Simulation summary

crystal & symmetry & case & method & remark & result & experimental value \\
\hline
Ca$_{3}$O$_{6}$S & Cmcm, orthorhombic & at 2 GPa & LDA & - & unit-cell edge length a 10.16 Å; b 10.54 Å; c 5.511 Å; mass density 2.796 g/cc; average nearest-neighbour interatomic distance 1.789 Å; d$_{avg}$ (Ca site to first-shell neighbours) 2.203 Å & - \\
CoMnPb$_{2}$Y$_{2}$ & P$\bar{4}$m2, tetragonal & - & RPBE & - & N(E$_{F}$) 0.730 states/eV per atom; DOS spin polarization near E$_{F}$ -6.53 %; maximum site-projected spin moment 3.640 μB & - \\
CuGeO2 & Cmc21 & -3% biaxial strain in the (001) plane, other dimensions held & PBE+D3 & - & near-Fermi-level density of states (DOS, window half-width ≈ 0.2 eV) 0.311 states/eV per atom & - \\
Mo$_{2}$SSe$_{2}$Te & P2$_{1}$/m, monoclinic & biaxial ε$_{∥}$ = +1.2%, (001) plane & vdW-DF-cx & - & harmonic average of the effective mass of holes over crystal directions 1.012 mₑ & - \\
N$_{8}$SiTi$_{5}$ & F$\bar{4}$3m, cubic & biaxial ε$_{∥}$ = +2%, (001) plane & r2SCAN & - & harmonic average of the effective mass of holes over crystal directions 0.675 mₑ; E(ε) − E(0) 10.04 meV per atom; half-trace of the in-plane stress tensor (compression negative) 7.780 GPa & - \\
SnSe (stannous selenide) & - & nanosheet & HSE03 & - & calculated VBM–CBM gap 1.0 eV & - \\
Ag2Co3 & R-3m & - & PBEsol & - & near-Fermi-level density of states (DOS, window half-width ≈ 0.2 eV) 0.870 states/eV per atom; DOS spin polarization near E$_{F}$ -66.28 %; maximum site-projected spin moment 1.726 μB & - \\
CoPtSn$_{4}$ & P4/mmm, tetragonal & - & PBE & doubtful: it includes the strain energy of another functional's geometry & ΔH$_{f}$ -0.2 eV atom⁻¹ & - \\
Ge2V2Te5 & P-3m1 & - & PBE & - & DOS spin polarization near E$_{F}$ 95.20 %; maximum site-projected spin moment 2.007 μB & - \\
3C-carborundum & F$\bar{4}$3m, cubic & - & PBE & - & polycrystalline Poisson's ratio ν (Hill average) 0.154; Vickers hardness predicted by an empirical model 28.95 GPa; longitudinal wave speed c$_{L}$ in a polycrystal 12.14 km/s; polycrystalline shear wave velocity 7.759 km/s; Debye temperature Θ$_{D}$ from the average sound velocity 1161 K & Poisson's ratio 0.19 (β), Vickers hardness 2550 kgf/mm² (β, ceramic, 2 kgf load, hot pressed), longitudinal speed of sound 11.2 km/s (cubic), Debye temperature 1200 K (3C); SiC (phase not stated): transverse speed of sound 7220 m/s, or 7.22 km/s (ceramic, sintered, high density plate, ultrasound) \\
GeIn$_{2}$O$_{7}$Si & Cm, monoclinic & - & PBE+D3(BJ) & doubtful & harmonic average of the effective mass of holes over crystal directions 2.348 mₑ & - \\
Y2O2Te & I4/mmm & - & HSE06@PBE & - & calculated smallest valence-to-conduction band gap at the same k-point 3.131 eV & - \\
MgZn3O4 & P3m1 & +1.6% biaxial strain in the (0001) plane, other dimensions held & GW (G0W0 from PBEsol) & - & calculated VBM–CBM gap 2.4 eV & MgZn3O4 (alloy, P63mc): band gap 3.83 eV (film, optical absorption) \\
HNaO$_{5}$Zr$_{2}$ & Cm, monoclinic & - & PBE & - & ΔH$_{f}$ -2.6 eV atom⁻¹ & - \\
GaKSe$_{2}$ & I$\bar{4}$2d, tetragonal & biaxial ε$_{∥}$ = +0.8%, (001) plane & r2SCAN & - & strain perpendicular to the (001) plane -1.214 % & - \\
AlGaSb$_{2}$ & Cm, monoclinic & - & LDA & - & cell volume per atom 28 A^3/atom & - \\
KSbO$_{3}$ (potassium metaantimonate) & Fd$\bar{3}$m, cubic & - & HSE06 & - & calculated VBM–CBM gap 3.1 eV & - \\
GaSb (gallium(III) antimonide) & - & - & PBEsol & - & Vickers hardness predicted by an empirical model 4.666 GPa; longitudinal wave speed c$_{L}$ in a polycrystal 4.088 km/s; polycrystalline shear wave velocity 2.356 km/s; Debye temperature Θ$_{D}$ from the average sound velocity 254.8 K & Knoop hardness 450 kgf/mm² (300 K), longitudinal speed of sound 4.3 km/s, transverse speed of sound 2.52 km/s, Debye temperature 265 K (bulk value) \\
Ta4NbC5 & R-3m & -2% uniaxial strain along [0001] & AM05 & - & cell volume per atom 11 A^3/atom & - \\
NiPdPtSi$_{6}$ & Imm2, orthorhombic & - & r2SCAN & - & cell volume per atom 15 A^3/atom & - \\
In3PAs2 & Pmm2 & +1% biaxial strain in the (001) plane & PBEsol & - & cell volume per atom 27 A^3/atom & - \\
H$_{2}$SeSi & P4/mmm, tetragonal & - & SCAN & - & ΔH$_{f}$ 0.2 eV atom⁻¹ & - \\
As$_{5}$GaIn$_{5}$P & P3m1, trigonal & - & PET-OMat-S+D3(BJ) (machine-learned potential) & - & cell volume per atom 27 A^3/atom & - \\
rocksalt hafnium(III) nitride & - & - & PBEsol & - & near-Fermi-level density of states (DOS, window half-width ≈ 0.2 eV) 0.299 states/eV per atom; ⟨v$_{F}$⟩ 11.08 10⁵ m/s & - \\
AsIn$_{4}$N$_{3}$ & P$\bar{4}$3m, cubic & [111] axis strained uniaxially by +0.75% & PET-MAD-S 1.6 (machine-learned potential) & - & E(ε) − E(0) 0.484 meV per atom; axial stress under uniaxial loading (tensile positive) 1.110 GPa & - \\
Al$_{10}$MoW & P312, trigonal & - & MACE-MPA-0 (machine-learned potential) & - & arithmetic mean of the Voigt and Reuss shear moduli 79.32 GPa; VRH Young's modulus 201.6 GPa; second-order elastic constant C$_{11}$ 243.1 GPa; second-order elastic constant C$_{12}$ 90.67 GPa; second-order elastic constant C$_{13}$ 90.87 GPa; second-order elastic constant C$_{33}$ 290.7 GPa & - \\
ZnTiO$_{3}$ (zinc metatitanate) & R$\bar{3}$, rhombohedral & with the lattice vectors of CdTiO$_{3}$ & PBE & doubtful & harmonic average of the effective mass of holes over crystal directions 1.961 mₑ & - \\
SiSn & P3m1, trigonal & - & PBE & - & calculated VBM–CBM gap 0.2 eV & - \\
MoS$_{2}$Se$_{2}$W & P3m1, trigonal & - & SCAN & doubtful: it includes the strain energy of another functional's geometry & ΔH$_{f}$ -0.7 eV atom⁻¹ & - \\
wurtzite CdSe & P63mc & - & PET-OMAD-S+D3(BJ) (machine-learned potential) & - & frequency of the lowest Γ-point optical mode (negative values denote imaginary frequencies) 27.90 cm-1 & - \\
MgSiO$_{3}$ (magnesium metasilicate) & C2/m, monoclinic & - & PBEsol & without LO-TO splitting & highest Γ-point phonon frequency 992 cm-1 & MgSiO3 (R-3): highest zone-centre phonon 802 cm⁻¹ (powder, 293 K, Raman spectroscopy) \\
IrPt$_{7}$ & Cmmm, orthorhombic & biaxial ε$_{∥}$ = -0.5%, (001) plane & PBE & - & near-Fermi-level density of states (DOS, window half-width ≈ 0.2 eV) 1.622 states/eV per atom & - \\